{"compound": "α-quartz O2Si", "space_group": "#152", "system": "(0001) surface, 9.1 Å film", "method": "DFT-PBE", "ionization potential [eV]": 8.37, "expt.": "O2Si (amorphous): ionisation energy 9.4 eV"}
{"compound": "wurtzite GaP", "space_group": "P63mc", "system": "(11-20) surface, 7.8 Å film", "method": "PBEsol+D3(BJ)", "ionization potential [eV]": 5.54, "expt.": "GaP (F-43m): ionisation energy 6.05 eV"}
{"compound": "HfS5SeSn2", "space_group": "#8", "system": "two-dimensional structure, 1 layer", "method": "r²SCAN+D3(BJ)", "remark": "doubtful", "ionization potential [eV]": 6.64}
{"compound": "Sb2TiZn", "space_group": "#160", "system": "two-dimensional structure, 1 layer", "method": "optB88-vdW", "remark": "doubtful", "ionization potential [eV]": 4.69}
{"compound": "tetragonal InTe", "system": "(100) surface, 12.9 Å film", "method": "WC", "ionization potential [eV]": 4.98}
{"compound": "ordered Ge0.5Si0.5O2", "space_group": "#65", "system": "(010) surface, 15.3 Å film", "method": "PBE+D3(BJ)", "ionization potential [eV]": 7.65}
{"compound": "wurtzite AlN", "space_group": "P63mc", "system": "(10-10) surface, 8.1 Å film", "method": "DFT-PBEsol", "ionization potential [eV]": 5.69, "expt.": "AlN (P63mc): ionisation energy 9.5 eV (air-exposed epitaxial film, unchanged after sputter and anneal, synchrotron ARUPS)"}
{"compound": "AsCsF6", "space_group": "#148", "system": "(11-20) surface, 11.1 Å film", "method": "DFT-PBE", "ionization potential [eV]": 9.17}
{"compound": "Sn2SSe", "space_group": "P21/m", "system": "sheet, 1 layer", "method": "rev-vdW-DF2", "ionization potential [eV]": 4.56}
{"compound": "Ba2PtH6", "space_group": "Cmce", "system": "(110) surface, 10.9 Å film", "method": "DFT-HSE06", "ionization potential [eV]": 4.31}
{"compound": "ordered Zn0.5Hg0.5Se0.5Te0.5", "space_group": "#160", "system": "(11-20) surface, 8.6 Å film", "method": "optB86b-vdW", "ionization potential [eV]": 5.40}
{"compound": "Bi2O2Se", "space_group": "#139", "system": "(100) surface, 7.9 Å film", "method": "DFT-PBE", "ionization potential [eV]": 4.93, "expt.": "Bi2O2Se (I4/mmm): ionisation energy 5.1 eV (n-type, valence band level)"}
{"compound": "wurtzite OZn", "system": "(10-10) surface, 8.4 Å film", "method": "HSE06@PBE", "ionization potential [eV]": 7.34, "expt.": "ionisation energy 7.82 eV ((10-10) face)"}
{"compound": "CdISb3Zn", "space_group": "#9", "system": "(010) surface, 15.0 Å film", "method": "DFT (LDA)", "ionization potential [eV]": 4.96}
{"compound": "AlGa2Sb3", "space_group": "#44", "system": "(100) surface, 8.7 Å film", "method": "PBEsol+D3(BJ)", "ionization potential [eV]": 4.56}
{"compound": "alpha-Ga2O3", "system": "(0001) surface, 6.7 Å film", "method": "HSE06@PBE", "ionization potential [eV]": 8.20}